| Crystal | Space group | Functional | Result | experiment |
|---|---|---|---|---|
| beta-ZrNiH | #63 | r²SCAN | calculated bandgap 0.00 eV | - |
| C9H15F3O3 | #173 | r²SCAN+rVV10 | mean C Bader volume 7.0 Å³; mean H Bader volume 6.5 Å³; mean O Bader volume 13.8 Å³; mean F Bader volume 13.7 Å³ | - |
| C12H16B2Mg | #14 | r²SCAN+rVV10 | volume 9.5 Å³/atom | - |
| LuAuSn | #216 | r²SCAN | volume 24.0 Å³/atom | volume 23.58 Å³/atom (diffraction) |
| Rb4Nd3ErO8 | R-3m | r²SCAN | energy separation ΔE to the next valence band 0.00 eV | - |
| Zn4Ga | C2/m | r²SCAN | Vzz at the Ga nucleus -9.36 ×10²¹ V/m²; asymmetry parameter of the electric field gradient at Ga 0.39; magnitude of e²qQ/h at the Ga site 38.7 MHz; highest NQR transition frequency for Ga 19.8 MHz | - |
| Sc3PtCu2In3 | #189 | r²SCAN | lightness (L*) 80; a* value -2; colour coordinate b* 15; chroma (C*ab) 15 | - |
| Tl2InUI6 | R3 | r²SCAN+U | Js 0.072 T | - |